Formula; Symmetry; System; Theory; Remark; Result; experimental value
AgNiIn2Bi2; F222; -; PET-OMat-S (machine-learned potential); -; "Hill shear modulus 11.48 GPa; VRH Young's modulus 32.43 GPa; VRH Poisson's ratio 0.412; vL (polycrystal) 2.816 km/s; transverse sound velocity vt of the polycrystalline aggregate 1.089 km/s; ΘD (elastic) 128.8 K"; -
ZnAgGaTe3; Cm; -; DFT-HSE06; -; me* 0.11 m_e; -
trigonal Hf2Ti3ZrN6; P-3m1; -; DFT-HSE06; doubtful: it includes the strain energy of another functional's geometry; E_f -1.77 eV/atom; -
tetragonal CdZn2STe2; I-4m2; uniaxial strain ∥ [001]: +3%, transverse dimensions constant; DFT-PBEsol; -; wavenumber of the lowest-lying optical phonon at the Brillouin zone centre (negative if imaginary) 39.84 cm^-1; -
orthorhombic RuAl2; Cmcm; -; DFT-r2SCAN; -; mean atomic volume 13.7 Å³/atom; -
tetragonal Sc4AuZn3; P4/mmm; -; DFT-HSE06; -; average DOS within approximately ±0.2 eV of the Fermi level 0.375 states/eV per atom; -
Be2Zn3S2Se3; R3m; -; PBE0; -; calculated band gap Eg 3.72 eV; -
tetragonal Pt2CuAl; P4/mmm; -; HISS; -; mean atomic volume 13.7 Å³/atom; -
monoclinic Pb2Sn2Se2STe; Cm; -; DFT-r2SCAN; -; "max. Γ phonon freq. (computed cell) 175.3 cm^-1; mixing energy relative to Pb2Sn2S3Te and Pb2Sn2Se3Te in the Cm structure 3.214 meV per atom"; -
rhombohedral Zr2SbS; R3m; -; r²SCAN+rVV10; -; mean atomic volume 20.8 Å³/atom; -
rhombohedral LaAuGa2; R-3m; (0001) in-plane biaxial strain of +1.5%; r²SCAN+SOC; -; "average DOS within approximately ±0.2 eV of the Fermi level 0.414 states/eV per atom; average band velocity magnitude at EF 5.920 10⁵ m/s; E_strain 4.947 meV per atom; average in-plane stress (tensile positive) 2.386 GPa"; -
In2AlPAs2; Cm; -; optB88-vdW; -; calculated band gap Eg 0.54 eV; -
Mg2LaTaO6; C2/m; -; DSH; -; calculated band gap Eg 5.88 eV; -
orthorhombic W2AgRh; Pmm2; -; DFT-r2SCAN; -; E_f 0.35 eV/atom; -
rhombohedral BaMgS2O8; R-3; -; DFT-PBEsol; -; mean atomic volume 12.6 Å³/atom; -
cubic calcium hexafluorotitanate; Fm-3m; -; DFT-HSE06; -; calculated lowest direct bandgap 7.133 eV; -
monoclinic monocalcium aluminate; P21/m; uniaxial strain ∥ [100]: +2.4%; DFT-PBEsol; -; "E_strain 6.841 meV per atom; σ (uniaxial, tension positive) 8.721 GPa"; -
KCaP; P4/nmm; -; TASK; -; directionally averaged hole effective mass (harmonic mean) 1.856 m_e; -
Pd3HgO6; Cmmm; -; DFT-PBEsol; -; K0 194 GPa; -
Hf3ZrO8; P-4m2; -0.75% biaxial strain in the (100) plane; DFT-PBEsol; -; "lattice constant c 10.26 Å; crystal density 9.590 g cm⁻³; nearest-neighbor distance averaged over all atoms 2.064 Å; minimum first-shell coordination distance d_min of Hf 2.058 Å; distance from Hf to its farthest first-shell neighbor 2.071 Å; strain component in the direction normal to (100) 0.606 %"; -
rhombohedral HfSnPtSe6; R3; (0001) in-plane biaxial strain of +1.2%; rVV10; -; mean atomic volume 25.7 Å³/atom; -
ScIn2AlN4; Pmm2; -; DFT-PBEsol; -; me* 0.16 m_e; -
rhombohedral ScCuS2; R-3m; -; HISS; -; calculated lowest direct bandgap 3.840 eV; ScCuS2 (P3m1): smallest direct gap = 2.3 eV (optical absorption)
Au2CuAl; P4/mmm; -; LAK; -; "average DOS within approximately ±0.2 eV of the Fermi level 0.258 states/eV per atom; average band velocity magnitude at EF 11.54 10⁵ m/s"; -